{"formula": "RuSi₃Th₂", "sg": "Imm2", "xc": "r²SCAN", "heat of formation [eV/atom]": -0.8}
{"formula": "CuGa₂Li₆ (10-11)", "sg": "R-3m", "xc": "r²SCAN", "surface energy per unit area [J/m^2]": 0.7}
{"formula": "CaSeO3", "sg": "P21/c", "xc": "r²SCAN", "elastic shear modulus [GPa]": 36, "tensile modulus [GPa]": 91}
{"formula": "GaHf₆N₃", "sg": "P2₁/m", "xc": "r²SCAN", "incompressibility [GPa]": 172}
{"formula": "C₃Sc₂V₂", "sg": "P4/mmm", "xc": "r²SCAN", "net spin moment [μB per atom]": 0.0}
{"formula": "Ag₆AlZn", "sg": "P-6m2", "xc": "the RPA on the bulk modulus (on r2SCAN's orbitals)", "bulk modulus in the random-phase approximation [GPa]": 107}
{"formula": "B₃NbTi", "sg": "Cmcm", "xc": "r²SCAN", "heat of formation [eV/atom]": -1.0}
{"formula": "Ca₂ClCo₂", "sg": "P6₃/mmc", "xc": "r²SCAN", "remark": "the magnetic order is undecided", "maximum atomic magnetic moment μ_max [μ_B]": 1.58, "magnetization [T]": 0.00, "absolute spin polarisation at the Fermi level [%]": 0.00, "energy by which FM order is favored over the best competing order [meV per magnetic atom]": 0.0}
{"formula": "Be₃Se₄Zn (102)", "sg": "I-42m", "xc": "r²SCAN", "IP [eV]": 6.2}
{"formula": "rock-salt PbSe", "sg": "Fm-3m", "xc": "HSE06", "calculated electronic band gap [eV]": 0.7, "lab value": "band gap = 0.27 eV (cubic, 300 K)"}
{"formula": "CdO₃Zn₂", "sg": "Imm2", "xc": "r2SCAN+rVV10", "heat of formation [eV/atom]": -1.5}
{"formula": "L12 GeMn₃", "sg": "Pm-3m", "xc": "r²SCAN", "incompressibility [GPa]": 84, "lab value": "GeMn3 (hexagonal kagome, antiferromagnetic, P63/mmc): bulk modulus = 65.9 GPa (single crystal, 300 K, resonant ultrasound spectroscopy)"}